First-principles data

Crystal; Space group; System; Method; Remark; Result; experiment
BiPO4; P21/m; -; G0W0 with spin-orbit coupling; -; theoretical band gap 5.59 eV; optical gap 4.2 eV (from a Tauc plot for an indirect gap, at an unstated temperature, by diffuse reflectance, on a powder)
ZrHfBr₄Cl₄; P2/c; -; r2SCAN+rVV10; -; formation energy -1.86 eV/atom; -
Zr2HgH2; I4/mmm; (001) surface; r2SCAN+rVV10; -; surface energy 1.99 J/m2; -
AlGaO₃; Pna2₁; -; DFT-r2SCAN; -; formation energy -2.67 eV/atom; -
NaW2P3; P63/mmc; no spin; DFT-PBE; -; volume 16.8 Å³/atom; -
KLa2Th2Ni4; Immm; -; r2SCAN+rVV10; -; "density 7.12 g/cm³; energy above competing phases 67 meV/atom; cohesive energy 4.85 eV/atom; states at Fermi level 0.77 per eV per atom"; -
ZrBrCl; P-3m1; -; an optimally tuned hybrid (PBE-based); -; "tuned share of exact exchange at short range 7.9 %; spread of the Wannier function that it's tuned on 6.71 Å²"; -
TaO₅As; P4/n; -; r2SCAN+rVV10; -; net magnetic moment 0.00 μB/atom; -
BiPa₃; I4/mmm; -; r2SCAN+rVV10; -; "density 15.02 g/cm³; cohesive energy 5.86 eV/atom; states at Fermi level 1.45 per eV per atom"; -
Al₆ThLa; P-6m2; -; DFT-r2SCAN; -; formation energy -0.46 eV/atom; -
Zn2(BO3)(OH); P21; (11-1) surface; r2SCAN+rVV10; -; surface energy 0.98 J/m2; -
Sr₁₂O₁₁(001) surface; P4/mmm; -; r2SCAN+rVV10; -; surface energy 0.48 J/m2; -
CrICl; Pmmn; -; r2SCAN+rVV10; -; "density 4.09 g/cm³; energy above competing phases 46 meV/atom; cohesive energy 3.15 eV/atom"; -
10 µm of 4H-GaN, doped to 2e15 cm⁻³; -; -; Golden-rule ionisation rates on PBE orbitals with energies corrected to HSE06; -; holes' ionisation threshold 4.31 eV; -
GaAs with 50% GaP, doped with 10^19.3 cm⁻³ Be, grown at 1000 °C with anion share 0.6 and 10^−1 bar of hydrogen, annealed at 550 °C; -; -; VASP (PBEsol); -; "log10 of the holes per cm³ 19.30; log10 of the solubility per cm³ 20.68; supersaturation -0.698 eV"; -
system with formula SnHCl₃; -; -; VASP (PBE-MBD); -; "lattice energy 50.3 kJ/mol; molar volume 82.4 cm³/mol"; -
Ni₂ZrTbSb₂; R3m; -; DFT-r2SCAN; -; formation energy -0.86 eV/atom; -
Rh₄LaCsAs₄; P4mm; -; r2SCAN+rVV10; the magnetic order is undecided; "largest atomic moment 0.29 μB; magnetisation 0.03 T; size of the spin polarisation at Fermi level 11 %; lead of parallel spins over the best other order -0.1 meV per magnetic atom"; -
half-Heusler SnIrNb; -; -; DFT-r2SCAN; -; volume 19.9 Å³/atom; -
F|Si6|CH3 at +1.5% strain with 17×10¹² holes per cm²; -; -; VASP (PBE, rigid bands); -; Stark shift of the gap -49 meV; -
Ir₂Cs₃Br₉; P-3m1; -; r2SCAN+rVV10; -; "density 5.74 g/cm³; energy above competing phases 86 meV/atom; cohesive energy 3.26 eV/atom"; -
NaLi4H5; R-3m; -; DFT-r2SCAN; -; "density 1.01 g/cm³; energy above competing phases 31 meV/atom; cohesive energy 2.31 eV/atom"; -
AlRbO₂; I-42d; -; DD-r2SCANH with spin-orbit coupling; -; theoretical band gap 7.82 eV; -
orthorhombic Ag₂SO₄; Fddd; -; r2SCAN+D4; -; formation energy -1.01 eV/atom; formation enthalpy -715 kJ/mol (orthorhombic, 298 K)
NiNdGe; Pnma; -; DFT-r2SCAN; -; "density 8.01 g/cm³; states at Fermi level 0.844 per eV per atom"; -
Al₅CuTh₃; P-62m; -; DFT-r2SCAN; -; volume 23.0 Å³/atom; -
PdMgF₆; R-3; -; DD-r2SCANH with spin-orbit coupling; -; theoretical band gap 6.63 eV; -
Pt₂TiSc(110) surface; Fm-3m; -; r2SCAN+rVV10; -; work function 3.87 eV; -
H in Mo containing 220 ppm Rh at 100 °C; -; -; PBE with harmonic transition-state theory and trapping; -; log10 of the apparent D in m²/s -9.360; -
Bi₄ThY; P4mm; -; r2SCAN+rVV10; -; formation energy -0.65 eV/atom; -
Ti₃Ge; P-62m; -; DFT-r2SCAN; -; "largest atomic moment 0.85 μB; magnetisation 0.00 T; size of the spin polarisation at Fermi level 0.0 %; lead of parallel spins over the best other order -38 meV per magnetic atom"; -
SnCuSc(0001) surface; P6₃mc; -; DFT-r2SCAN; -; surface energy 1.55 J/m2; -